1. Re3Al2Si4 (C2/m): DFT-PBEsol K0 227 GPa
2. triclinic In2BiO3F3 (P-1, No. 2): DFT (r2SCAN) crystallographic density Dx 7.40 g cm⁻³, decomposition energy (negative if stable) 38 meV/atom, E_coh 4.18 eV atom⁻¹
3. tetragonal ZrBa2Se2S2 (I4/mmm, No. 139): vdW-DF3-opt2 net spin moment 0.00 μB/atom
4. tetragonal Y3Sb5O12 (P4mm, No. 99): hybrid DFT (HSE06) calculated minimum direct band gap 1.47 eV
5. rhombohedral RuSr4O6 (11-20) (R-3c, No. 167), slab: large: the study of adsorption in HSE06 (starting from r2SCAN's structures) HSE06 adsorption energy of H -0.70 eV
6. triclinic MoW7SnSr23O48 (P-1, No. 2): r2SCANh calculated energy band gap 1.88 eV
7. chalcopyrite MgSiSb2: a fit to the RPA's screening (on r2SCAN's bands) inverse screening radius 1.11 Å⁻¹
8. (NH4)2Cd(NH3)2(C2O4)Cl2 (P-1): r2SCAN+rVV10 K0 28 GPa
9. monoclinic TaTiAgO5 (C2/m, No. 12): DFT (r2SCAN) cell volume per atom 14.9 A^3/atom
10. monoclinic AgLa2KTe4 (P2/m, No. 10): DD-r2SCANH with spin-orbit coupling minimum direct energy gap less the fundamental gap with the dielectric-dependent hybrid DD-r²SCANH 0.25 eV
11. triclinic Sn4Y15K3Se14 (P-1, No. 2): DFT (r2SCAN) net spin moment 0.00 μB/atom
12. monoclinic Hf3Si3SbAs2 (C2/m, No. 12): DFT (r2SCAN) K0 124 GPa
13. tetragonal ThP2S6 (P42/m, No. 84): hybrid DFT (HSE06) calculated minimum direct band gap 3.66 eV, calculated band gap including spin-orbit coupling 3.50 eV
14. orthorhombic indium (Cmcm, No. 63): r2SCAN+rVV10 cell volume per atom 26.3 A^3/atom [experiment: In (I4/mmm): volume 26.14 Å³/atom (diffraction)]
15. orthorhombic NaCsSbClF6 (Cmc21, No. 36): G0W0 with the Bethe-Salpeter equation (from r2SCAN) calculated optical gap E_opt from G_0W_0 plus the Bethe-Salpeter equation 5.38 eV, lowest direct exciton energy (G0W0+BSE) 5.38 eV, calculated electron–hole binding energy counted in the optical gap E_opt 2.55 eV
16. trigonal Hf3C2N (P-3m1, No. 164): DFT (r2SCAN) K0 256 GPa